{"formula": "Sn2BaS5", "sg": "Pccn, No. 56", "case": "on the r2SCAN+rVV10 structure", "xc": "HSE06 with spin-orbit coupling", "calculated min. direct gap [eV]": 2.56}
{"formula": "rocksalt strontium oxide", "experiment": "electronic permittivity = 3.31 (square of refractive index, labelled sodium D line)", "xc": "PBE0", "clamped-ion dielectric permittivity ε(∞)": 3.35}
{"formula": "InBa3S4Cl", "sg": "I4/mcm, No. 140", "xc": "r2SCAN+D3", "formation enthalpy [eV per atom]": -2.15}
{"formula": "NbCsB2O6", "sg": "Pmn2_1, No. 31", "xc": "RPBE", "calculated band gap E_g [eV]": 4.02}
{"formula": "B33 ZrNi", "sg": "Cmcm", "experiment": "volume = 16.65 Å³/atom (diffraction)", "xc": "DFT (LDA)", "V/N [Å^3/atom]": 15.7}
{"formula": "FeB-type YPt", "sg": "Pnma", "experiment": "formation enthalpy = -208 kJ/mol (powder, direct synthesis calorimetry at 1473 K)", "xc": "revPBE", "formation enthalpy [eV per atom]": -1.26}
{"formula": "rocksalt ytterbium monosulfide", "experiment": "static permittivity = 9.6 (77 K)", "xc": "hybrid DFT (HSE06)", "static ε_r": 13.0}
{"formula": "cubic calcium zirconate", "experiment": "a = 4.02 Å (diffraction)", "xc": "revTPSS", "lattice parameter a [Å]": 4.124}
{"formula": "lacunar spinel V4AlS8", "sg": "F-43m, No. 216", "xc": "BEEF-vdW", "net spin moment [μ_B/atom]": 0.38}
{"formula": "gadolinium monosilicide", "sg": "Pnma, No. 62", "experiment": "volume = 22.12 Å³/atom (diffraction)", "xc": "r2SCAN+rVV10", "V/N [Å^3/atom]": 22.1}
{"formula": "D024 Pd3Hf", "sg": "P6_3/mmc, No. 194", "experiment": "formation enthalpy = -354 kJ/mol (powder, direct synthesis calorimetry)", "xc": "DFT-PBE", "formation enthalpy [eV per atom]": -0.87}
{"formula": "α-silver gallium oxide", "sg": "R-3m, No. 166", "experiment": "AgGaO2 (β, Pna21): band gap = 2.1 eV", "xc": "vdW-DF3-opt2", "calculated min. direct gap [eV]": 1.77}